DFT results

ScBiO₃ [No. 164] by GGA-PBEsol -> electron effective mass 0.58 electron masses
MgVRh₄Ga₂ [No. 123] by BEEF-vdW -> volume 14.3 Å³ per atom
Sc2SnSe [Cmcm] by GGA-PBEsol -> density of states within about 0.2 eV of the Fermi level 0.515 states/eV per atom
La₆TiNbBi₁₀ [No. 162] by GGA-PBEsol -> density of states within about 0.4 eV of the Fermi level 0.574 states/eV per atom
ilmenite-type magnesium metagermanate [No. 148], uniaxial strain ∥ [0001]: -0.5% by r2SCAN+rVV10 -> calculated band gap 4.86 eV; vs observed: unstrained MgGeO3 (Pbca): optical gap 5.68 eV (polycrystal, 295 K, diffuse reflectance)
Cs₄Ca₂Cl₄IBr₃ [No. 38], +1% strain along the [010] axis, no transverse cell relaxation by HSE -> mean distance to the nearest neighbour 3.086 Å, shortest distance from Cl to its first shell of neighbours 2.739 Å, longest distance from Cl to its first shell of neighbours 2.748 Å
Ba₃SrNi₂P₂O₁₂ [No. 115] by v2-sregTM -> calculated band gap 0.00 eV
4H-germanium carbide [No. 186], uniaxial strain ∥ [0001]: -1.5% by r²SCAN -> electron effective mass 0.35 electron masses
CO₂ (carbon dioxide) [No. 64] by MS-B86bl -> calculated smallest direct gap 7.908 eV
LuZnGe [No. 194], same cell size and shape as LaZnGe by PBEsol+SOC -> calculated band gap 0.00 eV
alpha-tellurium dioxide by GGA-PBEsol -> volume 14.4 Å³ per atom; vs observed: volume 14.70 Å³/atom (diffraction)
Bi3Sb2S2 [C2/m] by GGA-PBEsol -> volume 29.5 Å³ per atom